First-principles data

## CoCuNiSn2 (#156)
LAK results
V/N: 16 Å³ per atom

## Ga3N7Sc4 (#160)
DFT (r2SCAN) results
effective mass of electrons: 0.46 m_0

## SnTi2 (#194)
rMS-RPBEl results
formation enthalpy: -0.4 eV per atom

## SnO2 (Pbca)
hybrid DFT (HSE06) results
lowest ω_opt(Γ) (< 0 if imaginary): 86.04 1/cm

## Ni3Al (I4/mmm)
hybrid DFT (HSE06) results
near-Fermi-level density of states (DOS, window half-width ≈ 0.2 eV): 0.450 states/eV per atom
mean magnitude of the group velocity on the Fermi surface: 4.545 10⁵ m/s

## Hg2P4SiSn (#82)
DFT (PBEsol) results
lowest ω_opt(Γ) (< 0 if imaginary): 38.91 1/cm

## CaO6PtW (#149)
DFT (r2SCAN) results
static dielectric constant ε_0: 15

## AlAs, uniaxial strain ε = -1.5% along [110]
AK13 results
average high-frequency dielectric constant: 7.347
static refractive index n(0) averaged over directions: 2.711
measured: unstrained AlAs (F-43m): electronic permittivity = 8.16, refractive index = 2.95 (at 850 nm)

## Cd2SeTe (#122), external pressure of 0.5 GPa
MS1 results
V/N: 32 Å³ per atom

## F6In2MoNa (#225)
DFT (r2SCAN) results
effective mass of electrons: 0.45 m_0

## Ge2HfO8Sn (#65)
DFT (PBEsol) results
formation enthalpy: -2.1 eV per atom

## C4HfSnTi2 (#156)
EV93 results
theoretical lowest direct bandgap: 1.073 eV

## AlCaGaS4 (#125)
CAM-B3LYP results
theoretical energy band gap: 6.3 eV

## CGe2Si2Zr (#44), (100) biaxial strain, ε = -1.5%
DFT (PBEsol) results
theoretical energy band gap: 0.0 eV

## Br3FNa4 (#221)
DFT (PBEsol) results
effective mass of electrons: 0.36 m_0

## BaGe3SiSr3 (#25)
vdW-DF-cx results
formation enthalpy: -0.7 eV per atom